Calculated properties

Ni3Co (P63/mmc)
functional: DFT-r2SCAN
net spin moment: 1.05 μB/atom
measured: Co0.25Ni0.75 (alloy, Fm-3m): saturation moment per atom 0.89 μB

CoOF (P41212), lattice fixed to that of TiOF
functional: OFR2
net spin moment: 0.68 μB/atom

Gd2CN2O2 (P-3m1)
functional: DFT-PBEsol
net spin moment: 2.00 μB/atom

MnNi6Ga (P4/mmm)
functional: LAK
net spin moment: 0.87 μB/atom

W2Co3Al (P4/mmm), lattice fixed to that of Ti2Co3Al
functional: DFT-PBEsol
net spin moment: 0.59 μB/atom

KFeTa2O6 (Fm-3m)
functional: r2SCAN+SOC
remark: not the ground state
net spin moment: 0.32 μB/atom

ZrCrAs (Pnma), lattice fixed to that of ZrCrP
functional: r2SCAN+rVV10
net spin moment: 0.00 μB/atom

C6H6Cl6FeO9Ru2 (P-1), at 1.5 GPa
functional: TASK
net spin moment: 0.13 μB/atom

FePt3B4 (Pmm2)
functional: TM
net spin moment: 0.12 μB/atom

Ba3IrO6 (C2/m), (010) plane strained biaxially by +2.4%
functional: DFT-r2SCAN
remark: doubtful: two programs disagree under PBEsol
net spin moment: 0.30 μB/atom

Zr2Ti2CrN5 (Cm), FM configuration
functional: r2SCAN-L
net spin moment: 0.23 μB/atom

PtPd3Ni4 (I4/mmm), -3% biaxial strain in the (001) plane
functional: DFT-PBEsol
net spin moment: 0.51 μB/atom

RuFe3Zn4 (P4/mmm), on the lattice of RuFe3Al4
functional: DFT-PBEsol
net spin moment: 0.84 μB/atom

Mn2FePd6 (Fmmm), +4.5% shear strain between [100] and [010]
functional: WC
remark: not the ground state
net spin moment: 1.37 μB/atom

Fe7Si2O12 (C2/c)
functional: vdW-DF-cx
net spin moment: 1.19 μB/atom

RbVS2O8 (C2/m)
functional: DFT-HSE06
net spin moment: 0.17 μB/atom

CaMnSb2 (P4/nmm)
functional: DFT-r2SCAN
net spin moment: 0.00 μB/atom

Fe6Pt5Ni (Immm), (100) plane strained biaxially by -1%
functional: DFT-r2SCAN
net spin moment: 1.79 μB/atom

Fe2Pt2Pd5 (C2/m), (010)-layered antiferromagnetic order
functional: OFR2
net spin moment: 0.00 μB/atom

UPSe (P4/nmm), +2.4% strain applied along the [001] axis
functional: DFT-HSE06
net spin moment: 0.89 μB/atom
measured: unstrained UPSe (I4/mmm): saturation moment per atom 0.3433 μB (5 K, spontaneous moment from easy-axis magnetisation)

Ni3Ag2PtCu9 (Cm)
functional: DFT-r2SCAN
net spin moment: 0.10 μB/atom

VFe3 (Pm-3m)
functional: DFT-r2SCAN
remark: doubtful
net spin moment: 1.19 μB/atom

Ta4Cr3C7 (R3), FM configuration
functional: rMS-RPBEl
net spin moment: 0.46 μB/atom

LiMnAu2 (Fm-3m), ↑↑↓↓ spin order
functional: DFT-PBEsol
net spin moment: 0.00 μB/atom